We ran PET-OMat-S (machine-learned potential) on monoclinic Co₆PdNi in Pm (remark: without LO-TO splitting) and found that its maximum zone-center phonon frequency (no LO-TO splitting) is 283 cm-1.
We ran GGA-PBE on trigonal ordered InSb₀.₅As₀.₅ in P3m1 (remark: without LO-TO splitting) and found that its maximum zone-center phonon frequency (no LO-TO splitting) is 195 cm-1.
When diamond cubic silicon in Fd3̄m is calculated with LDA (remark: without LO-TO splitting), the maximum zone-center phonon frequency (no LO-TO splitting) is 512 cm-1. When it is measured, the highest zone-centre phonon is 520.4 cm⁻¹ (diamond cubic, Raman spectroscopy).
We ran SevenNet-0 (machine-learned potential) on monoclinic Sn₂HfRuO₆ in C2/m (remark: without LO-TO splitting) and found that its maximum zone-center phonon frequency (no LO-TO splitting) is 715 cm-1.
When trigonal ordered AlP₀.₅As₀.₅ in P3m1 is calculated with r²SCAN (remark: without LO-TO splitting), the maximum zone-center phonon frequency (no LO-TO splitting) is 470 cm-1.
We ran GGA-PBE on orthorhombic titanium monosilicide in Cmmm (-2.4% [001] uniaxial strain) (remark: without LO-TO splitting) and found that its maximum zone-center phonon frequency (no LO-TO splitting) is 367 cm-1.
We ran bond-order (force field) on sphalerite-type cadmium selenide ((001) in-plane biaxial strain of +1%) (remark: without LO-TO splitting) and found that its maximum zone-center phonon frequency (no LO-TO splitting) is 225 cm-1. As measured, unstrained CdSe (zincblende, F-43m) has a zone-centre TO phonon of 169 cm⁻¹ (300 K).
We ran EAM (force field) on rhombohedral Fe₂Co₂Ni in R3m (remark: without LO-TO splitting) and found that its maximum zone-center phonon frequency (no LO-TO splitting) is 291 cm-1.
When hexagonal GaTaC₂ in P6₃mc is calculated with PET-OMat-S (machine-learned potential) (remark: without LO-TO splitting), the maximum zone-center phonon frequency (no LO-TO splitting) is 784 cm-1.
When L10 PdNi is calculated with GGA-PBEsol (remark: without LO-TO splitting), the maximum zone-center phonon frequency (no LO-TO splitting) is 256 cm-1.
We ran GGA-PBE on cubic ordered Mg₀.₇₅Zn₀.₂₅O in Pm3̄m (+1% [110] uniaxial strain) (remark: without LO-TO splitting) and found that its maximum zone-center phonon frequency (no LO-TO splitting) is 510 cm-1.
When cubic ordered Ba₀.₅Sr₀.₅HfO₃ in Fm3̄m is calculated with GGA-PBEsol (remark: without LO-TO splitting), the maximum zone-center phonon frequency (no LO-TO splitting) is 841 cm-1.
We ran MACE-MPA-0 (machine-learned potential) on LiAlIr4O8 in F-43m (remark: without LO-TO splitting) and found that its maximum zone-center phonon frequency (no LO-TO splitting) is 576 cm-1.
We ran MACE-MPA-0 (machine-learned potential) on monoclinic Au₇Zn in P2/m (remark: without LO-TO splitting) and found that its maximum zone-center phonon frequency (no LO-TO splitting) is 148 cm-1.
When tetragonal Rb₄PtNiH₄ in P4/mmm is calculated with MACE-MPA-0 (machine-learned potential) (remark: without LO-TO splitting), the maximum zone-center phonon frequency (no LO-TO splitting) is 1912 cm-1.
We ran GGA-PBE on tetragonal VAl in P4/mmm (at the lattice parameters of TiAl) (remark: without LO-TO splitting) and found that its maximum zone-center phonon frequency (no LO-TO splitting) is 271 cm-1.